Simulation summary

bcc In was studied in optB86b-vdW, where its volume per atom equals 26.8 A^3/atom. As measured, In (I4/mmm) has a volume of 25.49 Å³/atom (diffraction).
Cs2InAlCl6 (space group Fm-3m, cubic) was studied in PET-OMAD-S (machine-learned potential), where its incompressibility equals 25 GPa.
Within PET-OMAD-S (machine-learned potential), Cu3Ga3Sn2 (space group P4mm) (remark: without LO-TO splitting) is found to have a highest optical phonon frequency at Γ of 156 1/cm.
TiPtS4 (space group P2/m) was studied in PBE+D3(BJ), where its ΔHf equals -0.85 eV/atom.
Within DFT-r2SCAN, Au2BiScO4 (space group P-3m1, trigonal) (biaxial ε∥ = +1.5%, (0001) plane) (remark: doubtful) is found to have a c lattice constant of 12.32 angstrom.
Within HSE06@PBE, Sr3CdF8 (space group Pm-3m) (on the lattice of Ca3CdF8) is found to have a computed lowest direct band-gap energy E_dir of 7.626 eV.
Within DFT-PBE, Mo2CoS4 (space group C2/m, monoclinic) is found to have a density of states N(E) averaged over approximately EF ± 0.2 eV of 0.514 states/eV per atom.
TaVN2 (space group P-6, hexagonal) (uniaxial strain ε = +1.5% along [1-100]) was studied in PET-OMAD-S (machine-learned potential), where its E(ε) − E(0) equals 2.450 meV/atom and its uniaxial tensile stress (negative in compression) equals 5.175 GPa.